## rock-salt BaTe (Fm-3m)
evGW0 results
calculated band gap: 3.20 eV

## MgCd₂P₂ (P3̄m1)
DD-r²SCANH with spin-orbit coupling results
excess of the least direct gap over the band gap by DD-r2SCANH: 0.28 eV

## Li2FeIO6 (R-3)
r²SCANh results
calculated band gap: 3.09 eV

## rock-salt TlBr (Fm-3m)
rev-vdW-DF2 results
density: 6.42 g/cm³
energy above competing phases: -167 meV/atom
experiment: TlBr (cubic, Pm-3m): density = 7.5 g/cm³

## Pt3Pb2Se2 (Cmcm)
r²SCAN+rVV10 results
net magnetic moment: 0.00 μB/atom

## LiY2AgS4 (P2/m)
r2SCAN meta-GGA results
formation energy: -1.83 eV/atom

## HgIn₂S₂ (P3̄m1)
r²SCAN+rVV10 results
density: 5.94 g/cm³
cohesive energy: 2.96 eV/atom

## HfAsI (Pmmn)
r²SCAN+D4 results
holes' least distance to the next band, among the states near their edge: 0.01 eV
hole mass in the lightest direction: 0.12 mₑ
hole mass in the heaviest direction: 0.77 mₑ
holes' distance to the next band at their edge: 0.05 eV
mean hole mass within the layers: 0.18 mₑ

## ZrCuSiAs-type LaZnAsO (P4/nmm), temperature: 300, grain: 20
r2SCAN meta-GGA results
lattice thermal conductivity in its best direction at 300 K by the Boltzmann equation in r2SCAN: 7.63 W/(m K)
mean lattice thermal conductivity with one isotope of each element at 300 K by the Boltzmann equation in r2SCAN: 6.18 W/(m K)
share of the heat-carrying phonons' scattering that is by four-phonon collisions at 300 K by the Boltzmann equation in r2SCAN: 7 %
free path beyond which half of the heat is carried at 300 K by the Boltzmann equation in r2SCAN: 21.6 nm

## NaLaO₂ (R3̄m)
r2SCAN meta-GGA results
electronic permittivity by r2SCAN: 3.58

## RbAlTe₂ (C2/c)
r2SCAN meta-GGA results
density: 3.87 g/cm³
cohesive energy: 3.19 eV/atom

## LiAuO2 (C2/m)
r2SCAN meta-GGA results
net magnetic moment: 0.00 μB/atom

## CsRb(BH₄)₂ (R3̄m)
r2SCAN meta-GGA results
strongest Raman line between 1500 and 3000 cm⁻¹: 2333 cm⁻¹
scattering efficiency of the strongest Raman line between 1500 and 3000 cm⁻¹: 164.6 10⁻⁹ per cm and steradian
scattering efficiency of all the Raman lines between 1500 and 3000 cm⁻¹, longitudinal ones aside: 253.1 10⁻⁹ per cm and steradian
share of the strongest Raman line between 1500 and 3000 cm⁻¹ in the spectrum's area: 55 %

## NbMnGe (Pnma)
r2SCAN meta-GGA results
formation energy: -0.42 eV/atom

## NaBaPtH₅ (Imm2)
r²SCAN, of the electrons alone, at long wavelengths results
refractive index: 2.159
birefringence: 0.297

## Cs₂GeI₄ (I4/mmm)
r²SCAN+rVV10 results
net magnetic moment: 0.00 μB/atom

## AgZn2GaTe4 (I-4)
r2SCAN meta-GGA results
electronic permittivity by r2SCAN: 8.97

## YbNiAl (P6̄2m)
the Hubbard-I limit (on PBEsol, with multiplets scaled to measurement) results
f ion's valence in the Hubbard-I limit: 3
energy to bring an electron from the filled bands into the f shell, in the Hubbard-I limit: 0.7 eV

## CsNaPdP₂ (C2/m)
r2SCAN meta-GGA results
electronic permittivity: 5.56

## LiCa₂N (P3̄m1)
r2SCAN meta-GGA results
energy above competing phases: 29 meV/atom
states at Fermi level: 0.34 per eV per atom

## Rb₂O₂ (Immm)
the Bethe-Salpeter equation (on r²SCAN's bands) results
total oscillator strength of the first bright exciton: 0.26 per nm³
height of the lowest singlet exciton above the lowest triplet: 934.8 meV
best-polarised oscillator strength of the first bright exciton: 0.8 per nm³
binding energy of the lowest singlet exciton by the Bethe-Salpeter equation: 1.471 eV
height of the first bright exciton above the lowest singlet: 168 meV
separation of the lowest singlet from the first that isn't dark: 0.000 meV

## Ca₃SiO (Pnma)
HSE06 hybrid DFT results
net magnetic moment: 0.00 μB/atom

## Cs2ZrSnTe4 (C2/c)
r²SCAN+rVV10 results
density: 4.98 g/cm³
energy above competing phases: 41 meV/atom
cohesive energy: 3.61 eV/atom

## Cs₃Na₂GeAs₃ (P6̄2m)
r²SCAN+rVV10 results
net magnetic moment: 0.00 μB/atom